First-principles data

formula; symmetry; functional; volume per atom [A^3/atom]; experiment
CaPbI4; P2/m; r2SCAN+rVV10; 41.4; -
fcc copper; -; MACE-MPA-0 (machine-learned potential); 12.1; volume 11.81 Å³/atom (diffraction)
indium antimonide (InSb); I-4m2; PBE+D3(BJ); 35.1; InSb (F-43m): volume 33.85 Å³/atom (diffraction)
InAlO3; P63/mmc; SevenNet-0 (machine-learned potential); 11.3; -
Cu3Sn; Pmmn; DFT (LDA); 13.3; volume 14.05 Å³/atom (diffraction)
BaO10; P4/mcc; PBE+D3(BJ); 14.3; -
Al4TeSeS2; Pm; SevenNet-l3i5 (machine-learned potential); 26.6; -
hexagonal Gd2O3; P-3m1; PET-OMat-S (machine-learned potential); 14.5; Gd2O3 (Ia-3): volume 15.70 Å³/atom (diffraction)
PbCd2SeTe2; Cm; DFT-PBEsol; 32.1; -
Sn2Ge4TeSe5; P1; SevenNet-l3i5 (machine-learned potential); 26.3; -
Cs3TlPb4Br12; Pm; PET-OMAD-S (machine-learned potential); 35.6; -
AuCuBi; P4/nmm; DFT-PBEsol; 19.6; -
In2Te3; R-3m; vdW-DF-cx; 30.9; In2Te3 (F-43m): volume 35.18 Å³/atom (diffraction)
Ba3Ta2O8; R-3m; DFT-PBEsol; 17.3; -
Al3Ga3As4P2; Cm; PET-MAD-S 1.6 (machine-learned potential); 22.0; -
laurionite-type HPbOBr; -; PET-OMAD-S (machine-learned potential); 18.6; -